First-principles data

KSbI4 (space group C2/m)
functional: r2SCAN
remark: doubtful
CBM effective mass: 0.68 m_e

AgGe2P3 (space group No. 44)
functional: PET-OMAD-S (machine-learned potential)
lowest q = 0 optical phonon frequency ν_opt (minus sign if imaginary): 65.43 cm-1

K2ZrTaO6 (space group No. 225)
functional: PBEsol
cell volume per atom: 13.6 Å3/atom

CsCl-type VRu, under 12 GPa pressure
functional: LDA
N(E) within ~0.2 eV of EF: 1.547 states/eV per atom
average vF: 3.238 10⁵ m/s

pyrite-type SnO2 (space group Pa-3), +3.38% shear strain between [110] and [001]
functional: r2SCAN
energy relative to the unstrained structure: 4.993 meV atom⁻¹
shear stress: 4.129 GPa

Ti2Pd3NiGe3 (space group No. 38)
functional: r2SCAN
largest Ni–ligand distance in the first coordination shell: 2.548 Å

W2Mo2SSe7 (space group No. 156), +1.5% (0001) biaxial strain
functional: GLLB-SC
mh* (harmonic average over directions): 1.093 m_e

Hf5Mn4Cu (space group No. 123)
functional: HSE06
N(E) within ~0.2 eV of EF: 0.589 states/eV per atom
spin polarisation near the Fermi level: -42.10 %
largest single-site spin moment (m_max): 3.409 μB

GeC (germanium carbide) (space group No. 156)
functional: PET-OMat-S (machine-learned potential)
remark: without LO-TO splitting
highest-frequency Γ mode without LO–TO splitting: 751 cm-1

C14H14N4O4 (space group P-1), at 0.5 GPa
functional: HSE06+D3
cell volume per atom: 9.1 Å3/atom
lab value: C14H14N4O4 (P-1) at ambient pressure: volume 9.93 Å³/atom (298 K, diffraction)

Pb4Cu4TeSSe4 (space group No. 2)
functional: WC
calculated band-gap energy: 0.00 eV

Fr3KBr4 (space group No. 65), +3% uniaxial deformation along [010]
functional: PET-MAD-S 1.6 (machine-learned potential)
cell volume per atom: 48.7 Å3/atom

Sc4SeO2 (space group No. 166)
functional: mBEEF
remark: doubtful: it includes the strain energy of another functional's geometry
E_form: -2.13 eV atom⁻¹

Na2LiVH6 (space group No. 225)
functional: v2-sregTM
magnetic moment per atom: 0.20 Bohr magnetons per atom

MgAg2SnTe4 (space group No. 40)
functional: r2SCAN
ΔE relative to the I-4 configuration: 6.352 meV atom⁻¹

USb (uranium antimonide) (space group No. 194), starting prototype: wurtzite
functional: HSE06
largest single-site spin moment (m_max): 2.765 μB
energy relative to the rock-salt phase: 291.9 meV atom⁻¹
lab value: USb (phase not stated): ordered moment 2.82 μB (for U, 4.2 K)